We ran r²SCAN on CuSr (P6_3/mmc, No. 194) and found that its V/N is 31 Å^3/atom.
When CuMnO2 (P-1, No. 2) (+2% uniaxial strain along [100]) is calculated with SevenNet-0 (machine-learned potential), the V/N is 12 Å^3/atom. Measurements on unstrained CuMnO2 (C2/m) find a volume of 11.38 Å³/atom (diffraction).
When Ga4TeSe3 (Pm) is calculated with r2SCAN+D3(BJ), the V/N is 26 Å^3/atom.
We ran MACE-MPA-0 (machine-learned potential) on silicon(IV) oxide (Cc, No. 9) (+0.75% biaxial strain in the (001) plane) and found that its V/N is 16 Å^3/atom. Measurements on unstrained SiO2 (Cc) find a volume of 14.74 Å³/atom (diffraction).
When AsKRb2 (P6_3/mmc, No. 194) (+0.5% biaxial strain in the (0001) plane) is calculated with PBEsol, the V/N is 40 Å^3/atom.
We ran WC on CuGaNi2 (P4/mmm, No. 123) and found that its V/N is 11 Å^3/atom.
When In4SSeTe2 (R3m, No. 160) (+1.5% biaxial strain in the (0001) plane) is calculated with vdW-DF3-opt1, the V/N is 32 Å^3/atom.
We ran PBEsol on Ag3GaTe4 (I-42m, No. 121) and found that its V/N is 30 Å^3/atom.
We ran N12 on Zr2PtSiGe (I4/m) and found that its V/N is 17 Å^3/atom.
When NbSSe7W3 (P3m1, No. 156) is calculated with r2SCAN+D3(BJ), the V/N is 21 Å^3/atom.
We ran HSE06 on Nb3Si2Sn2Ti (P-6m2, No. 187) and found that its V/N is 19 Å^3/atom.
When Ac4GeI4Si (P2/m, No. 10) (-1.2% biaxial strain in the (001) plane) is calculated with rev-vdW-DF2, the V/N is 40 Å^3/atom.